{"compound": "layered lithium cobalt oxide", "space_group": "R3̄m", "method": "LAK", "computed band gap [eV]": 2.23}
{"compound": "tetragonal vanadium niobium oxide VNbO₄", "space_group": "I4₁md", "system": "spins ferromagnetic", "method": "DFT-PBEsol", "computed band gap [eV]": 0.00}
{"compound": "rhombohedral magnesium bromide", "space_group": "R3̄m", "system": "on the lattice of MgCl2", "method": "revPBE+D3", "computed band gap [eV]": 4.90, "measured": "unstrained MgBr2 (P-3m1): band gap 8.2 eV"}
{"compound": "SbNbO4", "space_group": "Cmmm", "method": "GW (G0W0@LDA)", "computed band gap [eV]": 0.89, "measured": "SbNbO4 (Pna21): band gap 3.1 eV (powder)"}
{"compound": "Ga2TeSe", "space_group": "P-6m2", "system": "at 4 GPa", "method": "HSE06@PBE", "remark": "doubtful: the step to a band edge, which was taken from another method's bands, may not hold here", "computed band gap [eV]": 0.79, "measured": "GaTe0.5Se0.5 (alloy, monoclinic, C2/m): band gap 1.8 eV (nanostructure, photoluminescence)"}
{"compound": "trigonal beryllium tantalum scandium silicide Be₂TaScSi₂", "space_group": "P3̄m1", "system": "at 4 GPa", "method": "HSEsol", "computed band gap [eV]": 0.00}
{"compound": "trigonal HgZnAsI", "space_group": "P3m1", "system": "on the lattice of CdZnAsI", "method": "DFT-HSE06", "computed band gap [eV]": 0.55}
{"compound": "orthorhombic WSbBi", "space_group": "Pmn2₁", "method": "PW91", "computed band gap [eV]": 0.00}
{"compound": "Sc2AlN3", "space_group": "P-3m1", "system": "+2.4% uniaxial strain along [0001], other dimensions held", "method": "DFT-PBEsol", "computed band gap [eV]": 0.45}
{"compound": "NaCl-type mercury sulfide", "method": "DFT-HSE06", "computed band gap [eV]": 0.00, "measured": "HgS (hexagonal, P3121): band gap 2.0 eV (300 K)"}
{"compound": "AlN", "space_group": "F-43m", "system": "-0.75% uniaxial strain along [111]", "method": "PBEsol+D3(BJ)", "computed band gap [eV]": 3.13, "measured": "unstrained AlN (zinc blende, F-43m): band gap 5.34 eV (indirect)"}
{"compound": "orthorhombic titanium niobium silicide TiNbSi₂", "space_group": "Cmmm", "system": "-1.2% biaxial strain in the (001) plane", "method": "DFT-PBE", "computed band gap [eV]": 0.00}